Calculated properties

[r2SCAN+rVV10] HgTlAs3O6 (space group R3, No. 146): average electron effective mass = 0.91 mₑ
[DFT (PBEsol)] strontium yttrium oxide (SrY2O4) (space group Fd-3m, No. 227): relative permittivity εr (electronic contribution, averaged over directions) = 3.796, directionally averaged long-wavelength refractive index = 1.948, extraordinary minus ordinary refractive index = 0.000
[r2SCAN meta-GGA] MoAs (space group P4/nmm), on the lattice of MoSi: avg. NN distance rNN = 2.482 angstrom, mean distance between the arsenic site and the 14 closest atoms = 2.801 angstrom
[TM] LaGaSeS (space group Pm): formation enthalpy = -1.50 eV atom⁻¹
[HSE06 hybrid DFT] K2WOCl5 (space group I4mm, No. 107), on the lattice of Rb2WOCl5: density of states N(E) averaged over approximately EF ± 0.2 eV = 0.426 states/eV per atom
[r2SCAN meta-GGA] CdZn2SSe2 (space group Cm), +1% uniaxial strain along [100] (remark: without LO-TO splitting): maximum zone-center phonon frequency (no LO-TO splitting) = 295 cm-1
[r2SCAN meta-GGA] Ca2Cd3ZnO6 (space group C2): G_Hill = 15.70 GPa, Hill Young's modulus EH = 44.28 GPa, νH = 0.410, isotropic aggregate VP = 4.989 km s⁻¹, transverse acoustic velocity vT in polycrystalline form = 1.949 km s⁻¹
[DFT (PBEsol)] ScNi2P2 (space group P-3m1, No. 164): formation enthalpy = -0.97 eV atom⁻¹
[PET-OMAD-S (machine-learned potential)] chalcopyrite magnesium silicon nitride (space group I-42d, No. 122): average volume per atom = 10.6 Å^3/atom
[DFT (PBEsol)] wurtzite ZnTe (space group P63mc), +2.4% biaxial strain in the (10-10) plane: average volume per atom = 28.8 Å^3/atom; vs expt.: unstrained ZnTe (P63mc): volume 27.59 Å³/atom (diffraction)
[r2SCAN meta-GGA] MgZn2SSe2 (space group Cm, No. 8), on the lattice of CdZn2SSe2: avg. NN distance rNN = 2.426 angstrom, mean distance between the magnesium site and the 4 closest atoms = 2.554 angstrom
[AM05] Nb3Ir (space group Pm-3n, No. 223): density of states N(E) averaged over approximately EF ± 0.2 eV = 0.673 states/eV per atom